DFT results

With evGW0@r²SCAN, we obtain for Cu2ZnSnS4 (C2) a theoretical band gap of 0.87 eV.
With LDA, we obtain for W5Mn3 (I4/mmm) a theoretical band gap of 0.00 eV.
With r²SCAN+D4, we obtain for Ga3AlAsSb3 (R3m) a theoretical band gap of 0.00 eV.
Calculations on HfTiZr2O8 (C2) with HSE06+D3(BJ) yield a theoretical band gap of 4.71 eV.
With TASK, we obtain for HfSn4S8Se2 (C2/m) (+3% biaxial strain in the (001) plane) a theoretical band gap of 1.45 eV.
With HSE06, we obtain for alpha-CdP2 (+2% biaxial strain in the (100) plane, other dimensions held) a theoretical band gap of 2.13 eV. When unstrained CdP2 (P43212) is measured, the band gap is 2.02 eV (single crystal, 293 K).
Calculations on NbC (Immm) (on the lattice of NbB) with PBEsol yield a theoretical band gap of 0.00 eV. In experiments on unstrained NbC (phase not stated), the band gap is 0 eV (a metal, no gap).
With HSE06, we obtain for TiRuAl5 (P4/mmm) (-3% biaxial strain in the (001) plane) a theoretical band gap of 0.00 eV.
Calculations on MgHfN2 (P3m1) (-1.5% biaxial strain in the (11-20) plane) with HSE06 yield a theoretical band gap of 3.47 eV.
With HSE06, we obtain for YIn2Ga2Sb5 (Immm) a theoretical band gap of 0.00 eV.
Calculations on CaCuAl4Ge2 (R-3m) with PBEsol yield a theoretical band gap of 0.00 eV.
Calculations on Nb2MoO6 (P-31m) with BLYP+SOC yield a theoretical band gap of 0.00 eV.
Calculations on tetragonal YNbO4 (I41/a) (+2% biaxial strain in the (001) plane, other dimensions held) with HSE06 yield a theoretical band gap of 5.41 eV. Experimentally, unstrained YNbO4 (monoclinic fergusonite, C2/c) has a band gap of 4.55 eV (powder, UV-vis diffuse reflectance).
With r²SCAN+rVV10, we obtain for Ni3Au (P6_3/mmc) a theoretical band gap of 0.00 eV.
With PBEsol+U, we obtain for ScAgV2O7 (C2) a theoretical band gap of 2.24 eV.
With SCAN, we obtain for TaRh2Al5 (I4/mmm) (at 6 GPa) a theoretical band gap of 0.00 eV.